PET-MAD-S 1.6 (machine-learned potential) predicts that monoclinic Pd1 Pt3 Te4 (C2/m, #12) has a lowest q = 0 optical phonon frequency ν_opt (minus sign if imaginary) of 38.56 1/cm.
rVV10 gives rhombohedral Ba1 Ge2 I6 (R-3m, #166) (remark: without LO-TO splitting) a highest-frequency Γ mode without LO–TO splitting of 156 1/cm.
r²SCAN+D3(BJ) predicts that triclinic Br1 Cl3 I8 (P1, #1) (under biaxial strain of -2.25% in the (100) plane, other dimensions fixed) has a lowest q = 0 optical phonon frequency ν_opt (minus sign if imaginary) of 15.57 1/cm.
Stillinger-Weber (force field) predicts that monoclinic ordered Zn0.75Cd0.25S0.5Se0.5 (Cm, #8) has an aggregate shear-wave velocity VS of 2.676 km/s and a Debye temperature from elastic wave velocities of 314.7 K.
DFT (LDA) predicts that Ba2ZrSnO6 (P4/mmm) has a computed energy band gap of 2.10 eV. When BaZr0.5Sn0.5O3 (alloy, Pm-3m) is measured, the band gap is 4.2 eV (UV-vis diffuse reflectance at room temperature).
SOGGA predicts that tetragonal Cd1 Fr2 H4 (I4/mmm, #139) (remark: doubtful) has a harmonic mean of the directional hole effective masses of 0.866 mₑ.
DFT-r2SCAN gives tetragonal Cd1 Cu2 S4 Si1 (I-42m, #121) a ΔHf of -0.65 eV/atom.
r²SCAN+rVV10 predicts that monoclinic Mn1 Se4 V1 (P2/m, #10) has a density of states within about 0.4 eV of the Fermi energy of 0.389 states/eV per atom, a spin polarization around the Fermi energy of 68.35 %, a highest Gamma-point phonon wavenumber of the calculated cell of 287.1 1/cm, a maximum local spin moment of 3.379 μ_B and a MnSe2–VSe2 mixing energy (P-3m1 endmembers as reference) of 2.386 meV/atom.
HSE12 gives orthorhombic Mg2 O4 Pt1 (Imma, #74) a computed minimum direct band gap of 3.440 eV.
SevenNet-0+D3(BJ) (machine-learned potential) gives rhombohedral C1 S14 (R-3m, #166) (at a pressure of 1.5 GPa) an average volume per atom of 22.9 Å^3/atom. Experiment gives C1 S14 (R-3m) at ambient pressure a volume of 25.30 Å³/atom (diffraction).
DFT-r2SCAN predicts that rock-salt MgSe (Fm-3m, #225) has an energy relative to zinc blende of 9.28 meV/atom.
DFT-r2SCAN predicts that monoclinic C2 O2 Rb1 (C2/m, #12) (same cell size and shape as CsC2O2) (remark: without LO-TO splitting) has a highest-frequency Γ mode without LO–TO splitting of 1776 1/cm.
DFT-PBEsol gives Gd3CoSn (Pm-3m) a lowest q = 0 optical phonon frequency ν_opt (minus sign if imaginary) of 59.41 1/cm.
DFT (LDA) gives trigonal ordered Cd0.5Hg0.25Zn0.25S (P3m1, #156) an effective mass of electrons of 0.08 mₑ.
PET-OMAD-S (machine-learned potential) predicts that hexagonal In3 Rh2 Sc3 (P-62m, #189) has an average volume per atom of 19.2 Å^3/atom.
DFT-PBEsol predicts that Sr2BiSbO6 (R-3) has a ΔHf of -2.11 eV/atom.